Simulation summary

At the r2SCAN+rVV10 level, NaCuMn2O6 (Cmcm) shows a density of 4.14 g/cm³, an energy above competing phases of 13 meV/atom and a cohesive energy of 4.66 eV/atom. According to DFT (r2SCAN), tetragonal Cr3N2 (I4/mmm) has a formation energy of -0.61 eV per atom. At the r2SCAN+rVV10 level, monoclinic manganese(III) fluoride (C2/c) shows a volume of 12.1 Å³ per atom. In the lab, it shows a volume of 12.55 Å³/atom (diffraction). At the DFT (r2SCAN) level, rhombohedral LuO3Tm (R-3) shows a formation energy of -3.87 eV per atom.